crystal  space group  case  theory  remark  result  lab value
PbSi4C5  Cm, no. 8  -  GFN1-xTB (tight binding)  -  effective mass of electrons 0.39 m0  -
La2Ir3RhGe4  P-4m2, no. 115  -  DFT-LDA  -  formation enthalpy -0.84 eV atom⁻¹  -
Sn3TeSe5  R3, no. 146  -  r²SCAN+D3(BJ)  -  volumetric mass density 5.911 g cm⁻³; average nearest-neighbor distance ⟨d_NN⟩ 2.732 Å; lattice constant a 6.713 Å; cell length c 18.97 Å; mean bond length between the Sn site and its 6 nearest neighbours 2.753 Å  -
Ca2GeSe4  Cmmm, no. 65  -  SevenNet-l3i5 (machine-learned potential)  -  G_H 20.74 GPa; Hill-averaged Young's modulus 53.06 GPa; ν_H 0.279; polycrystalline longitudinal sound velocity 4.142 km s⁻¹; polycrystalline transverse sound velocity 2.293 km s⁻¹; elastic Debye temperature θ_D 249.9 K  -
TiVSi  P4/nmm  -  MACE-MPA-0 (machine-learned potential)  doubtful: the cell is unstable against strain in DFT  G_H 53.05 GPa; Hill-averaged Young's modulus 141.1 GPa; C11 168.8 GPa; C12 161.8 GPa; C13 70.43 GPa; C33 306.0 GPa  -
Mo2Sn2S7Se  P3m1, no. 156  pressurized to 1 GPa  HISS  -  theoretical VBM–CBM gap 0.00 eV  -
GaAlBP3  Cm, no. 8  -  DFT-LDA  -  theoretical minimum direct band gap 1.095 eV  -
AgAuZnSiS4  I-4  -  evGW0@r²SCAN  -  theoretical VBM–CBM gap 1.99 eV  -
PdIn2  Fm-3m, no. 225  -  PET-OMat-S (machine-learned potential)  -  formation enthalpy -0.41 eV atom⁻¹  -
C4H12F4O2S2Sn2  P-1, no. 2  pressurized to 4.5 GPa  HISS+SOC  -  theoretical VBM–CBM gap 5.35 eV  -
As8SeS5  C2/m, no. 12  -  r²SCAN+D3(BJ)  -  volumetric mass density 4.620 g cm⁻³; average nearest-neighbor distance ⟨d_NN⟩ 2.515 Å; lattice constant a 26.41 Å; unit-cell parameter b 3.638 Å; cell length c 6.293 Å; cell angle beta (conventional cell) 94.45 deg  -
Al2PAs  Pmn21  +1.2% uniaxial strain along [010]  DFT (PBEsol)  -  longest As–neighbour distance in the first coordination sphere 2.469 Å; mean lateral strain ε_lat -0.305 %  -
MnCo  Pnma, no. 62  -  LDA (VWN)  -  electronic density of states near the Fermi level (within about 0.2 eV) 1.107 states/eV per atom  -
Ba2Pd6SiAs  R-3m, no. 166  -  optB86b-vdW  doubtful: it includes the strain energy of another functional's geometry  formation enthalpy -0.67 eV atom⁻¹  -
Ge6Si3C  I-4m2, no. 119  -  r2SCAN meta-GGA  -  lattice constant a 3.808 Å; cell length c 27.04 Å; volumetric mass density 4.506 g cm⁻³; average nearest-neighbor distance ⟨d_NN⟩ 2.310 Å  -
Sn2Pb6Se6TeS  Imm2, no. 44  -  BLYP  doubtful: it includes the strain energy of another functional's geometry  formation enthalpy -0.54 eV atom⁻¹  -
In5As3S3  Pmm2, no. 25  -  HSE06 hybrid DFT  -  V/N 28.7 A^3/atom  -
MgV2O2F8  C2/m  +2% biaxial strain in the (001) plane, other dimensions held  rev-vdW-DF2  -  strain energy per atom 1.715 meV atom⁻¹; mean in-plane stress σ_∥ (positive = tensile) 1.614 GPa  -
defect chalcopyrite CdAl2Se4  -  -  r2SCAN meta-GGA  -  theoretical minimum direct band gap 2.664 eV  band gap 3.08 eV (13 K, optical energy gap)
RbFeF6  R-3m, no. 166  moments aligned in the same direction  LDA+U  -  largest local magnetic moment (spin contribution) 2.497 Bohr magnetons  -
CaZn3Se3Te  R3m, no. 160  -  HSE06 hybrid DFT  -  theoretical minimum direct band gap 1.738 eV  -
Co6Pd2Sn3Sb  Pmm2, no. 25  -  r2SCAN meta-GGA  -  magnetization M 0.75 μB/atom  -
TiIr2  Cmmm, no. 65  -  r²SCAN+D3(BJ)-ATM  -  electronic density of states near the Fermi level (within about 0.2 eV) 0.565 states/eV per atom  -
Ru3Rh  Pmm2  -  r2SCAN meta-GGA  -  volumetric mass density 12.40 g cm⁻³; average nearest-neighbor distance ⟨d_NN⟩ 2.648 Å; lattice constant a 2.706 Å; unit-cell parameter b 4.282 Å; cell length c 4.692 Å; mean bond length between the Rh site and its 12 nearest neighbours 2.680 Å  -